Computed values

As measured, WS1.4Se0.6 (hexagonal monolayer, P63/mmc) has a hole mass of 0.5 m_e (monolayer, nano-ARPES).
Task: estimate the rVV10 result for ordered WS1.4Se0.6 [Cm].
Answer: hole effective mass (harmonic mean over directions) 0.743 m0

Task: estimate the r2SCAN+D3(BJ)-ATM result for Ga4SeS3 [C2/m].
Answer: hole effective mass (harmonic mean over directions) 0.444 m0

Task: estimate the r2SCAN meta-GGA result for Mg3SrBa2O6 [C2] (remark: doubtful).
Answer: hole effective mass (harmonic mean over directions) 3.328 m0

Q: What does HISS give for Pb6S2TeSe3 [Cm] (remark: doubtful)?
A: The hole effective mass (harmonic mean over directions) is 0.139 m0.